DFT results

With GFN1-xTB (tight binding), we obtain for tetragonal Nb7Cu (P4/mmm, No. 123) (constrained to the Nb7Au lattice) a min. optical phonon freq. at Γ (imag. as negative) of 67.25 cm^-1. With PBEsol, we obtain for monoclinic Hg5SSeTe3 (Cm, No. 8) an elastic Debye temperature θD of 142.3 K. With r2SCAN+D3(BJ)-ATM, we obtain for monoclinic Ir2SbAsSe2 (P21, No. 4) (uniaxially strained by -2.25% along [001]) a one-third of the trace of the high-frequency dielectric tensor of 15.66 and a static refractive index n(0) averaged over directions of 3.958. Calculations on triclinic WTiZrSnS8 (P-1, No. 2) with GFN1-xTB (tight binding) (remark: without LO-TO splitting) yield a maximum zone-center phonon frequency (no LO-TO splitting) of 372 cm^-1. With PET-OMAD-S (machine-learned potential), we obtain for tetragonal BaAg2Si2 (I4/mmm, No. 139) an elastic stiffness constant C44 of 52.57 GPa, a Voigt-Reuss-Hill Poisson ratio ν_VRH of 0.263, an isotropic aggregate VP of 4.411 km/s, a polycrystalline shear wave velocity of 2.503 km/s and an elastic Debye temperature θD of 300.7 K. With PBEsol, we obtain for monoclinic SnGe5S2Te4 (Cm, No. 8) (uniaxially strained by +2% along [100]) a volume per atom of 25.2 Å³ per atom. With r2SCAN, we obtain for xenotime-type lutetium phosphate a min. optical phonon freq. at Γ (imag. as negative) of 120.0 cm^-1, a mean phonon thermal conductivity κph at a temperature of 300 K of 15.54 W/mK, a lattice thermal conductivity perpendicular to the c axis at room temperature of 14.20 W/mK, a c-axis κ_lat at room temperature of 18.22 W/mK and a lattice thermal conductivity (κxx + κyy + κzz)/3 at room temperature with one isotope per element of 15.56 W/mK. In experiments on LuPO4 (I41/amd), the thermal conductivity is 11.97 W/(m K) (polycrystal, 98% dense, 293 K, from thermal diffusivity and specific heat). With PET-OMAD-S (machine-learned potential), we obtain for HfZrB2 (Amm2) a Hill shear modulus of 126.1 GPa, a VRH Young's modulus of 302.3 GPa, a Voigt-Reuss-Hill Poisson ratio ν_VRH of 0.198, an isotropic aggregate VP of 5.986 km/s, a polycrystalline shear wave velocity of 3.672 km/s and an elastic Debye temperature θD of 514.2 K. Calculations on orthorhombic VPdGeSi (Pmn21, No. 31) (constrained to the HfPdGeSi lattice) with r2SCAN yield a magnetic moment per atom of 0.53 μB per atom. With evGW@r2SCAN, we obtain for rhombohedral Cs3Li3P2 (R-3m, No. 166) (constrained to the Cs3Li3As2 lattice) a theoretical bandgap energy of 2.47 eV. With optB88-vdW, we obtain for Ca2Sb (P4/nmm) a density of states N(E) averaged over approximately EF ± 0.2 eV of 1.115 states/eV per atom. Calculations on orthorhombic Mo2RuNi (Pmm2, No. 25) with r2SCAN yield a volume per atom of 13.8 Å³ per atom.